{"compound": "Pb2HfTiO6", "space_group": "I4mm", "method": "PBEsol", "mean atomic volume [Å³/atom]": 13.1}
{"compound": "CoRu", "space_group": "Cmcm", "method": "PET-OMat-S (machine-learned potential)", "mean atomic volume [Å³/atom]": 12.1}
{"compound": "Ni9Al3C", "space_group": "P4/mmm", "system": "+2.4% biaxial strain in the (001) plane", "method": "PBE", "mean atomic volume [Å³/atom]": 11.3}
{"compound": "ordered In0.2Ga0.8Sb", "space_group": "R3m", "system": "-1% uniaxial strain along [0001]", "method": "PET-OMat-S (machine-learned potential)", "mean atomic volume [Å³/atom]": 31.1}
{"compound": "HfTa2TiSi4", "space_group": "R3m", "method": "PBEsol", "mean atomic volume [Å³/atom]": 16.9}
{"compound": "theta-CuGa2", "space_group": "P4/mmm", "experiment": "volume = 15.59 Å³/atom (diffraction)", "method": "PBEsol", "mean atomic volume [Å³/atom]": 15.1}
{"compound": "La2ScFeO6", "space_group": "P-6m2", "method": "SevenNet-0 (machine-learned potential)", "remark": "not the ground state", "mean atomic volume [Å³/atom]": 15.0}
{"compound": "HfTi4V2N7", "space_group": "R3m", "system": "-1.5% biaxial strain in the (0001) plane", "method": "PBEsol", "mean atomic volume [Å³/atom]": 9.2}
{"compound": "LaAgOS (lanthanum silver oxysulfide)", "space_group": "P3m1", "system": "at 1 GPa", "experiment": "LaAgOS (P4/nmm) at ambient pressure: volume = 18.53 Å³/atom (diffraction)", "method": "PBEsol", "mean atomic volume [Å³/atom]": 21.2}
{"compound": "AuInO2", "space_group": "R-3m", "system": "-2% uniaxial strain along [11-20]", "method": "PBEsol", "mean atomic volume [Å³/atom]": 14.5}
{"compound": "Ge6STe5", "space_group": "P1", "system": "+0.5% biaxial strain in the (001) plane", "method": "SevenNet-0 (machine-learned potential)", "mean atomic volume [Å³/atom]": 28.2}
{"compound": "TiMoS4", "space_group": "P-6m2", "system": "-1.5% uniaxial strain along [1-100]", "method": "rev-vdW-DF2", "mean atomic volume [Å³/atom]": 18.2}